DFT results

CaHf2ZrN4 (P63/mmc)
functional: r2SCAN meta-GGA
bulk modulus K: 220 GPa

AgInSi2As4 (I-4)
functional: r2SCAN meta-GGA
ΔE_f: -0.14 eV/atom

FeSi (Pm-3m)
functional: r2SCAN meta-GGA
modulus of rigidity (G): 139 GPa
Young's modulus E: 355 GPa
experimental value: FeSi (P213): shear modulus 116.5 GPa (ultrasonic interferometry with synchrotron X-rays), Young's modulus 310 GPa

Mo3MnSi8 (C2/m)
functional: r2SCAN meta-GGA
density ρ: 6.05 g/cm³
energy relative to competing phases: 51 meV/atom
atomisation energy per atom: 5.15 eV/atom
electronic DOS g(E_F): 0.07 per eV per atom

Fe7Ni8Ge8 (F-43m), compare: mixture
functional: RPBE
RPBE equilibrium volume: 15.24 Å3/atom
RPBE formation energy: -0.027 eV/atom
largest atomic magnetic moment calculated with the RPBE functional: 2.96 Bohr magnetons

NaHgAs7O18 (R3m)
functional: DD-RSH-CAM with spin-orbit coupling
calculated band gap: 5.29 eV

Sr4La2Bi2Zn3NiTa4O24 (P-1)
functional: r2SCAN meta-GGA
remark: the magnetic order is undecided
maximum local magnetic moment: 1.66 Bohr magnetons
magnetisation μ_0M: 0.05 T
FM stabilisation energy against the most favourable competing order: 0.0 meV per magnetic atom

TiSi (Cmcm), (111)-oriented surface
functional: r2SCAN meta-GGA
work function Φ: 4.46 eV

Na3SiTe3 (P21/c)
functional: r2SCAN+rVV10
magnetic moment: 0.00 Bohr magnetons per atom

TbFeB4 (Pbam)
functional: r2SCAN meta-GGA
remark: 4f moments left out; the magnetic order is undecided
magnetic moment: 0.25 Bohr magnetons per atom

Ba31O30(OH)Cl (I4mm)
functional: r2SCAN meta-GGA
bulk modulus K: 68 GPa

Mg6Cr5VO24 (P21/m)
functional: r2SCAN+U
modulus of rigidity (G): 45 GPa
Young's modulus E: 110 GPa